Computed values

When Nb$_{2}$O$_{2}$BrF$_{5}$ (P1) is calculated with r2SCAN+rVV10, the layer exfoliation energy is 8.9 meV/Å² and the monolayer electron affinity is 6.41 eV.
We ran r2SCAN+U on Fe$_{2}$V$_{3}$O$_{8}$ (Cm) and found that its ρ$_{calc}$ is 4.69 g cm⁻³ and its energy relative to competing phases is 29 meV per atom.
When Sr2BN2Cl (R-3m) is calculated with G₀W₀@r2SCAN, before the exciton, the calculated E$_{g}$ (G0W0, no excitonic correction) is 4.44 eV.
We ran HSE on AcSn$_{2}$Br$_{7}$ (P2$_{1}$/m) and found that its calculated band gap E$_{g}$ is 2.9 eV.
We ran r²SCAN on Cu2Pd5O8 (Immm) and found that its volume per atom is 13 Å^3/atom.
When Rb$_{2}$Be$_{3}$(CN$_{2}$)$_{4}$ (C222) is calculated with HSE, the calculated lowest direct bandgap is 5.10 eV.
We ran HSE06+D3 on Mg$_{5}$ZnBi$_{3}$Sb (P3m1) and found that its calculated lowest direct bandgap is 0.78 eV and its ρ$_{calc}$ is 6.21 g cm⁻³.
We ran r²SCAN on Na2Ag2F9 (Cm) and found that its calculated band gap E$_{g}$ is 0.4 eV.
We ran r²SCAN on Cs$_{2}$AgAlC$_{6}$ (Imm2) and found that its net magnetic moment μ is 0.0 μ_B/atom.
When NaAg3HfTe4 (P-43m) is calculated with HSE, the calculated lowest direct bandgap is 2.96 eV.
We ran GGA-PBE on Rh (Fm-3m) and found that its formation energy is 0.0 eV atom⁻¹.
When K6LaSb3 (C2/m) is calculated with r2SCAN+rVV10, the formation energy is -0.7 eV atom⁻¹.
When sodium hexachlorotantalate (R$\bar{3}$) is calculated with GGA-PBE, the volume per atom is 29 Å^3/atom. Experiment gives NaTaCl6 (P21/c) a volume of 26.33 Å³/atom (diffraction).
When CsSbBr$_{6}$ (R$\bar{3}$m) is calculated with HSE, the calculated lowest direct bandgap is 1.09 eV.
We ran r²SCAN on PbRe$_{2}$O$_{6}$ (P4/mmm) and found that its volume per atom is 13 Å^3/atom.
When VCl2 (Pmma) is calculated with HSE, the net magnetic moment μ is 0.0 μ_B/atom.